{"compound": "tetragonal BaTiO3", "system": "(110)-plane biaxial strain: -2.4%", "method": "SOGGA", "lowest optical phonon at the zone centre (negative if imaginary) [cm⁻¹]": -114.3, "mean electronic relative permittivity": 6.723, "long-wavelength refractive index (mean over directions)": 2.593, "observed": "unstrained BaTiO3 (perovskite, P4mm): refractive index = 2.4; unstrained BaTiO3 (tetragonal perovskite, P4mm): electronic permittivity = 5.3 (single crystal, ellipsometry)"}
{"compound": "BaLuO6Br", "space_group": "P312", "method": "HSE06+BSE", "remark": "doubtful", "binding energy of the lowest direct exciton [eV]": 1.347}
{"compound": "LaAuGa6", "space_group": "P4/mmm", "method": "hybrid DFT (HSE06)", "remark": "without LO-TO splitting", "highest zone-center phonon frequency [cm⁻¹]": 255}
{"compound": "K2Na2SiO4", "space_group": "C2/m", "method": "hybrid DFT (HSE06)", "lowest optical phonon at the zone centre (negative if imaginary) [cm⁻¹]": -334.8}